Crystal & Symmetry & System & Theory & Remark & Result & measured \\
\hline
Co₄Cr₂O₉ & Pbcn, no. 60 & - & r²SCAN & - & magnetization M 0.00 Bohr magnetons per atom & - \\
SrLaZnTl & Cmcm, no. 63 & - & r²SCAN & - & volume 32.3 Å³ per atom & - \\
Ag₅Ta₃F₂₀ & Cmm2, no. 35 & - & a calculation of effective masses (r2SCAN on HSE06's structure, without spin-orbit coupling) & - & abs(Ec↑ − Ec↓) 0.00 eV; energy separation to the next conduction band at the CBM 0.29 eV; smallest separation ΔE_min to the next band for near-edge hole states 0.00 eV; hole effective mass in the lightest direction 1.97 m₀; absolute VBM offset between spin channels 0.00 eV; VB1–VB2 splitting at the VBM 0.01 eV & - \\
Ti₄Al₂CO & P3̄m1, no. 164 & - & r²SCAN & - & ρ(300 K) for 8 nm × 8 nm wire (r2SCAN, SOC-corrected where applicable) 42.0 μΩ·cm; Drude relaxation time at 300 K (r2SCAN, with any spin-orbit correction) 16.7 fs; Ziman resistivity ρe-ph at T = 77 K (r²SCAN plus SOC correction, if any) 2.95 μΩ·cm; r²SCAN intraband plasma frequency with spin-orbit coupling correction, if any 2.81 eV; phonon-limited TCR at 300 K (r2SCAN, including any SOC correction) 0.424 % per K; resistivity anisotropy ρ_max/ρ_min (r2SCAN, with any spin-orbit correction) 5.17 & - \\
Ti₄C₃N & R3̄m, no. 166 & - & phonons alone in r2SCAN, at 300 K & - & electron mean free path at 300 K 13.2 nm; ρph(300 K) 13.83 μΩ·cm & - \\
Cu₇Zn₂Al & Amm2, no. 38 & - & r²SCAN & - & magnetization M 0.00 Bohr magnetons per atom & - \\
ScTi4C5 & I4/m & - & r²SCAN & - & B0 238 GPa & - \\
Ca₂Se₇O₁₆ & P1, no. 1 & - & r²SCAN & - & volume 16.7 Å³ per atom & - \\
Rb₃TlNd₄Te₈ & R3̄m, no. 166 & - & HSE06 & 4f levels left out & computed electronic band gap 1.93 eV & - \\
Cs₃Ge & P1, no. 1 & wavelength: 555, thickness: 200 & r²SCAN & - & reflectance difference between polarizations at 555 nm 4 points & - \\
ZnBe3Se4 & P-43m & temperature: 300 & HSE06 & - & κL,c (300 K, BTE, HSE06) 28.64 W/m-K & - \\
delafossite YCuO₂ & R3̄m, no. 166 & - & r2SCAN+U & - & computed min. direct gap 3.47 eV & - \\
LaAlO3 & Imma & - & an optimally tuned hybrid with spin-orbit coupling & - & computed electronic band gap 5.91 eV & LaAlO3 (R-3c): band gap 5.6 eV (single crystal, optical measurement) \\
CsCr3O8 & Pnma & - & HSE06, on the structure from r2SCAN+U, of the electrons alone, at long wavelengths & - & optical birefringence 0.244; refractive index 1.913 & - \\
delafossite CuGaO2 & R-3m & - & PBEsol, quasi-harmonic to first order & - & orientationally averaged linear TEC α at T = 300 K (GGA-PBEsol) 7.2 10⁻⁶/K; PBEsol mean coefficient of linear thermal expansion (CLTE) between 300 and 1000 K 8.7 10⁻⁶/K; PBEsol Grüneisen parameter γ at 300 K 1.13; (∂P/∂T)_V at 300 K from PBEsol 3.32 MPa/K & - \\
AlAsO₄ & Cmcm, no. 63 & (001) surface & r²SCAN & - & E_surf 0.82 J m-2 & - \\